DFT results

Q: What does DFT-r2SCAN give for the (110) surface plane of CaSc4Pd5 intermetallic (space group No. 123) (4.7 Å film)?
A: The specific surface energy is 1.14 J m-2.

Q: What does r2SCAN-L give for a 2D form of GeSbTe3 (space group No. 160) (2 layers) (remark: doubtful)?
A: The E_vac − EF is 4.88 eV.

Q: What does DFT-HSE06 give for Ca2BN2F (space group Pnma)?
A: The cell volume per atom is 14.0 Å3/atom.
Experimentally, Ca2BN2F (Pnma) has a volume of 13.91 Å³/atom (diffraction).

Task: estimate the DFT-r2SCAN result for Fe4Ni5 (space group Immm).
Answer: cell volume per atom 11.2 Å3/atom

Task: estimate the MGGAC result for the (001) surface plane of YLF (YLF) (10.7 Å film).
Answer: calculated min. direct gap 8.329 eV
Measurements on bulk LiYF4 (scheelite, I41/a) find a band gap of 10.0 eV.

Task: estimate the PET-MAD-S 1.6 (machine-learned potential) result for Ca6CuPdGa6Sn4 (space group P-62m).
Answer: compression modulus 53 GPa

Task: estimate the DFT-r2SCAN result for the (11-20) surface plane of calcium iridium oxide (CaIr2O6) (space group No. 162) (5.2 Å film).
Answer: mean distance to the closest neighbouring atom 1.919 Å, separation of the film's two opposite outermost atomic planes 4.467 Å and min. internuclear distance 1.800 Å

Task: estimate the r2SCAN+rVV10+SOC result for TaNbPt4Al10 (space group Cmmm).
Answer: cell volume per atom 15.1 Å3/atom

Task: estimate the DFT-HSE06 result for B on the C site (B(C)) (site 1 of 6) in TiMoSiC3 (space group No. 156) (1 in 18).
Answer: near-Fermi-level density of states (DOS, window half-width ≈ 0.4 eV) 0.159 states/eV per atom

Task: estimate the HISS result for lanthanum tin selenide (La4SnSe3) (space group No. 139).
Answer: calculated band-gap energy 0.00 eV

Q: What does DFT (LDA) give for palladium platinum sulfide (PdPtS4) (space group No. 43) (remark: doubtful: it includes the strain energy of another functional's geometry)?
A: The E_form is -0.40 eV/atom.

Task: estimate the DFT-r2SCAN result for the (110) surface plane of silicon (Si) (space group No. 11) (9.7 Å film, hydrogen-capped).
Answer: surface energy γ relative to the bulk crystal and gas-phase H2 0.079 J m-2

Task: estimate the DFT-r2SCAN result for the (111) surface plane of rubidium osmium fluoride (Rb2OsF6) (space group No. 225) (14.9 Å film).
Answer: magnetization M 0.22 μ_B/atom

Task: estimate the DFT-HSE06 result for SrPtIn (space group Pnma).
Answer: calculated band-gap energy 0.00 eV

Q: What does DFT-HSE06 give for the (100) surface plane of yttrium nickel antimonide (YNi4Sb2) (space group No. 136) (3.7 Å film) (remark: doubtful: it includes the strain energy of another functional's geometry)?
A: The specific surface energy is 1.43 J m-2.

Task: estimate the DFT-r2SCAN result for the (11-20) surface plane of MgScPd4Sn2 intermetallic (space group No. 166) (11.4 Å film).
Answer: specific surface energy 1.08 J m-2

Q: What does r2SCAN+D4 give for I on the Te site (I(Te)) in CuAlSTe (space group No. 9) (1 in 10)?
A: The calculated widest band gap in the vicinity of the Fermi level is 1.706 eV and the calculated E_LUMO − E_HOMO is 0.000 eV.

Task: estimate the DFT-r2SCAN result for FeGeOSe (space group Pca21) (remark: not the ground state).
Answer: orientationally averaged effective hole mass (harmonic average) 0.778 mₑ and maximum local spin moment 3.383 μB

Task: estimate the DFT-r2SCAN result for Pd on the Rh site (Pd(Rh)) in CrRh2Pt intermetallic (space group No. 123) (1 in 16).
Answer: near-Fermi-level density of states (DOS, window half-width ≈ 0.4 eV) 1.065 states/eV per atom, near-EF spin polarization 32.63 %, net μ_spin per cell 16.54 μB and maximum local spin moment 2.922 μB

Q: What does PET-OMat-S (machine-learned potential) give for Ir on the Ca site (Ir(Ca)) in K2NiF4-type dicalcium silicate (1 in 10)?
A: The substitution energy E_sub is 8.89 eV.

Task: estimate the DFT-r2SCAN result for MgSc2Al9 intermetallic (space group No. 123).
Answer: lattice parameter a 4.086 Å and length of lattice vector c 12.31 Å

Task: estimate the BLYP result for Pb on the Si site (Pb(Si)) (4-fold site) in lanthanum platinum aluminum silicide (La2Pt4AlSi3) (space group No. 21) (1 in 9) (remark: doubtful: it includes the strain energy of another functional's geometry).
Answer: substitution energy E_sub 1.30 eV

Task: estimate the r2SCAN+SOC result for the (001) surface plane of Ta2MoGe2Si4 (space group No. 5) (19.8 Å film) (remark: doubtful: it includes the strain energy of another functional's geometry).
Answer: specific surface energy 1.97 J m-2

Task: estimate the r2SCAN+rVV10+SOC result for Ga on the Cd site (Ga(Cd)) in Cs2Cd2AsBi (space group No. 99) (1 in 8).
Answer: near-Fermi-level density of states (DOS, window half-width ≈ 0.4 eV) 0.102 states/eV per atom